DFT results

Q: What does r2SCAN give for Ga7P3As2Sb2 (R3m) (+1.2% shear strain between [11-20] and [0001]) (remark: without LO-TO splitting)?
A: The top zone-centre optical mode is 366 cm⁻¹.

Q: What does HSE06 give for ordered Hg0.8Cd0.2Se0.4Te0.6 (Imm2)?
A: The volume is 32.8 Å3/atom.

Task: estimate the HSE06 result for NiSc (Pm-3m) (remark: without LO-TO splitting).
Answer: top zone-centre optical mode 192 cm⁻¹

Task: estimate the SevenNet-l3i5 (machine-learned potential) result for SrIn2SnO6 (R3) (remark: without LO-TO splitting).
Answer: top zone-centre optical mode 592 cm⁻¹

Q: What does AM05 give for AgPt2B (R3m)?
A: The electronic density of states near the Fermi level (within about 0.2 eV) is 0.258 states/eV per atom and the average electron speed at the Fermi level is 6.857 10⁵ m/s.

Q: What does GW (G0W0 from HSE06) give for Al5C3N (P6_3mc)?
A: The calculated VBM–CBM gap is 1.82 eV.
In the lab, Al5C3N (alloy, P63/mmc) shows a band gap of 2.2 eV.

Q: What does PET-OMat-S (machine-learned potential) give for Sc2HgSeTe3 (P1)?
A: The volume is 36.2 Å3/atom.

Q: What does vdW-DF3-opt2 give for RuY2Si (Amm2)?
A: The volume is 21.4 Å3/atom.

Task: estimate the PBEsol+DMFT result for LaPtNiZn (R3m).
Answer: calculated VBM–CBM gap 0.00 eV

Q: What does HSE06 give for Fe2Sr2OS2Cl2 (I4/mmm) (remark: without LO-TO splitting)?
A: The top zone-centre optical mode is 348 cm⁻¹.

Q: What does PBEsol give for NbTi2C2 (C2/c)?
A: The volume is 12.2 Å3/atom.

Q: What does PBEsol give for Rb2SF4Br2 (I4/mmm) (on the lattice of Rb2SeF4Br2) (remark: without LO-TO splitting)?
A: The top zone-centre optical mode is 473 cm⁻¹.

Q: What does rev-vdW-DF2 give for Al4Pd2Cu (Cmmm)?
A: The formation energy from the elements is -0.56 eV per atom.

Q: What does MACE-MPA-0 (machine-learned potential) give for WZrN (P31m)?
A: The arithmetic mean of the Voigt and Reuss shear moduli is 65.20 GPa, the Young's modulus (Voigt–Reuss–Hill average) is 174.8 GPa, the elastic stiffness coefficient c11 is 263.1 GPa, the elastic stiffness coefficient c12 is 149.4 GPa, the elastic stiffness coefficient c13 is 141.2 GPa and the elastic stiffness coefficient c33 is 253.8 GPa.

Task: estimate the r2SCAN result for Ta2WMoP4 (P-6m2).
Answer: electronic density of states near the Fermi level (within about 0.2 eV) 0.438 states/eV per atom

Task: estimate the PBEsol result for PtCs2F2Br2 (Pmm2).
Answer: bulk modulus K 13 GPa

Q: What does PBEsol+SOC give for Ni2Lu3O6 (I4/mmm)?
A: The electronic density of states near the Fermi level (within about 0.4 eV) is 0.290 states/eV per atom.

Task: estimate the PBEsol result for ordered Sr0.5Ca0.5Si2 (P-3m1).
Answer: formation energy from the elements -0.41 eV per atom

Q: What does LDA give for ordered Mg0.4Zn0.6Se (R3m)?
A: The calculated direct gap Eg,dir is 1.495 eV.

Q: What does r2SCAN give for ScY4 (I4/m) (at the lattice parameters of La4Sc)?
A: The electronic density of states near the Fermi level (within about 0.2 eV) is 1.943 states/eV per atom, the Drude plasma energy ħω_p averaged over directions is 3.167 eV, the free-carrier plasma energy in the ab plane is 3.049 eV, the intraband plasma frequency ωp (E ∥ c) is 3.393 eV, the bulk resistivity × MFP, directional mean is 13.13 10⁻¹⁶ Ω m² and the ρλ figure of merit for basal-plane transport is 14.30 10⁻¹⁶ Ω m².

Q: What does PET-OMat-S (machine-learned potential) give for Ga5N4As (Imm2)?
A: The minimum optical phonon frequency ω_min at the Γ point (imaginary modes negative) is 92.25 cm⁻¹.

Q: What does r2SCAN give for ordered In2S2Te0.5Se0.5 (Imm2) (shear strain of +1.5% between the [010] and [001] directions)?
A: The static εr is 7.8.

Q: What does rVV10 give for Zr3SSe5 (P3m1)?
A: The unit-cell parameter a is 3.802 Å, the length of lattice vector c is 18.36 Å, the crystallographic density Dx is 5.062 g/cm³ and the mean nearest-neighbour distance is 2.694 Å.

Task: estimate the SCAN+rVV10 result for CuNCO (Cmcm).
Answer: formation energy from the elements 0.32 eV per atom